First-principles data

| crystal | space group | case | method | result | lab value |
|---|---|---|---|---|---|
| rhombohedral HgBr2 | R-3m | lattice fixed to that of CdBr2 | vdW-DF | calculated lowest direct bandgap 2.041 eV | unstrained HgBr2 (Cmc21): band gap 3.3 eV |
| AlB2-type HfB2 | P6/mmm | -2.4% [0001] uniaxial strain | PET-OMAD-S (machine-learned potential) | average volume per atom 9.6 Å³ per atom | unstrained HfB2 (P6/mmm): volume 9.90 Å³/atom (diffraction) |